[HSE06@PBE] MgCd2ZnS4 (space group P3m1), (11-20) surface, 10.0 Å film: computed VBM–CBM gap = 3.12 eV
[PET-OMat-S (machine-learned potential)] monoclinic B₂NAs (space group Pm, No. 6), neutral point defect N_As (site 1 of 3), relative to the pure elements, supercell of 24 atoms: defect formation energy = -2.29 eV
[PBE0@PBE] CdZn3O4 (space group Cm), (010) surface, 6.6 Å film: computed minimum direct band gap = 3.440 eV; vs lab value: CdZn3O4 (alloy, P63mc): band gap 2.46 eV (film, near-band-edge luminescence)
[PBEsol+U] rhombohedral BaTiO3 (space group R3m), neutral Ba vacancy, under -1.6% of biaxial strain in the (0001) plane, 35-atom cell: total spin moment m_s of the cell = 2 Bohr magnetons, maximum local spin moment = 0.118 Bohr magnetons
[PW91] monoclinic InGaPAs (010) (space group Cm, No. 8), slab thickness = 6.2 Å: computed minimum direct band gap = 0.798 eV
[PBEsol] monoclinic FeNi₃B₄ (space group Pm, No. 6): density = 7.341 g/cm³, average nearest-neighbour interatomic distance = 1.942 angstrom, cell parameter a = 3.899 angstrom, b-axis lattice constant = 2.962 angstrom, c = 5.390 angstrom, conventional unit cell angle β = 90.37 degrees
[r2SCAN] trigonal HfSeTe (space group P3̄m1, No. 164), ultrathin sheet, number of layers: 1 (remark: doubtful): E_vac − E_F = 4.79 eV
[PET-OMat-S (machine-learned potential)] ilmenite TiFeO3 (space group R-3): mean atomic volume = 10.9 Å³/atom; vs lab value: volume 10.53 Å³/atom (diffraction)
[PBEsol] monoclinic CoNi₃Si₄ (space group Pm, No. 6), point defect Al_Co, 1 in every 4, with +2% equibiaxial strain parallel to (100) in the ordered crystal's frame: density of states within about 0.4 eV of the Fermi energy = 0.326 states/eV per atom
[LDA] monoclinic Be₂TeSe (space group Cm, No. 8): density = 4.916 g/cm³, average nearest-neighbour interatomic distance = 2.258 angstrom, cell parameter a = 6.535 angstrom, b-axis lattice constant = 11.31 angstrom, c = 6.528 angstrom, conventional unit cell angle β = 109.4 degrees
[PBE+D3] orthorhombic MgZnO₂ (010) (space group Cmmm, No. 65), slab thickness = 11.8 Å: E_vac − E_F = 4.68 eV
[LDA] orthorhombic AlB₂P₃ (110) (space group Cmc2₁, No. 36), slab thickness = 15.5 Å: electron affinity (EA) = 4.34 eV
[PBE] wurtzite CdO (space group P63mc), (10-10) surface, 6.2 Å film: electron affinity (EA) = 5.11 eV
[LDA] monoclinic Fe₂SbAsS₂ (010) (space group Pc, No. 7), slab thickness = 11.6 Å (remark: doubtful): ionization potential = 4.91 eV
[PBE+rVV10L] bulk Janus 3R-MoSSe, ultrathin sheet, 2L: computed minimum direct band gap = 1.037 eV
[PBE0] N-phase sodium metaniobate, point defect Hf_Nb, 1-in-6 replacement (remark: doubtful): total spin moment m_s of the cell = 1 Bohr magnetons
[PBE0@PBE] indium monoarsenide, thin (110)-oriented layer, about 9 Å thick, with antimony in place of the outermost arsenic: computed minimum direct band gap = 1.861 eV
[r2SCAN+rVV10] monoclinic HfZrSe₄ (space group C2/m, No. 12), ultrathin sheet, number of layers: 1: electron affinity (EA) = 5.13 eV
[PBE] rhombohedral NbMoAl₁₀ (space group R3̄, No. 148), point defect Ga_Al (next to 9 Al and 3 Mo), 1-in-40 replacement: density of states within about 0.4 eV of the Fermi energy = 0.233 states/eV per atom
[PET-OMat-S (machine-learned potential)] tetragonal WMoN₂ (space group I4mm, No. 107): stiffness matrix element C44 = 60.50 GPa, Hill-averaged Poisson ratio = 0.290, speed of sound (longitudinal, polycrystalline) = 5.867 km s⁻¹, transverse wave speed c_T in a polycrystalline solid = 3.193 km s⁻¹, Debye temperature derived from elastic moduli = 466.8 K
[LDA] monoclinic Mo₂SeS₃ (space group Cm, No. 8), ultrathin sheet, number of layers: 1: electron affinity (EA) = 4.09 eV
[r2SCAN] monoclinic Pb₅S₄Se (100) (space group C2/m, No. 12), slab thickness = 18.5 Å: ionization potential = 4.67 eV
[AM05] orthorhombic CdZn₂S₂Se (100) (space group Imm2, No. 44), slab thickness = 3.9 Å: electron affinity (EA) = 3.09 eV
[r2SCAN] rhombohedral yttrium monoaluminate (space group R3̄c, No. 167), point defect N_O, with 8.33% nitrogen: cell parameter a = 5.278 angstrom, c = 12.68 angstrom, mean distance between the dopant and its 2 nearest neighbours = 1.935 angstrom, per-atom volume change ΔV/V_0 = 1.078 %
[PBE] wurtzite BP (space group P63mc), As substituting for P, 1 in 18: cell parameter a = 3.211 angstrom, c = 5.323 angstrom, mean distance between the dopant and its 4 nearest neighbours = 2.051 angstrom, per-atom volume change ΔV/V_0 = 0.943 %
[LDA] zinc-blende GaAs (space group F-43m), neutral Ga-on-As antisite, 54-atom cell (remark: doubtful): total spin moment m_s of the cell = 0.004 Bohr magnetons
[r2SCAN] LiAg, thin (110)-oriented layer, about 13 Å thick, with hafnium in place of the outermost lithium: E_vac − E_F = 3.93 eV
[LDA (VWN)] gold, thin (001)-oriented layer, about 12 Å thick, with tantalum in place of the outermost gold: computed VBM–CBM gap = 0.00 eV
[PBE] trigonal Co₂NiSi₆ (112̄0) (space group P3̄m1, No. 164), slab thickness = 7.5 Å (remark: doubtful: it includes the strain energy of another functional's geometry): surface energy = 1.60 J/m^2
[RPBE] monoclinic PtNi₄ (space group C2/m, No. 12): computed VBM–CBM gap = 0.00 eV
[PBEsol] orthorhombic nickel monosilicide (space group Pmmn, No. 59), point defect Pt_Ni, 1-in-16 replacement: density of states within about 0.4 eV of the Fermi energy = 0.299 states/eV per atom
[PBEsol] tetragonal BaFe₂PAs (space group I4mm, No. 107): mean atomic volume = 18.0 Å³/atom